We ran r2SCAN+rVV10 on Tm₂TeO₆ (#148) (no spin) and found that its cell volume per atom is 15.7 Å³ per atom.
When the Rh-Pt-In compound Rh₃Pt₂In₆ (#123) is calculated with PBE, the cell volume per atom is 18.7 Å³ per atom.
We ran r2SCAN+D4 on N₂S₅O₇ (#1) and found that its cell volume per atom is 16.9 Å³ per atom.
When thallium mercury tin telluride (Tl₂HgSnTe₄) (#121) is calculated with PBE, the cell volume per atom is 34.5 Å³ per atom. Experimentally, it has a volume of 31.54 Å³/atom (175 K, diffraction).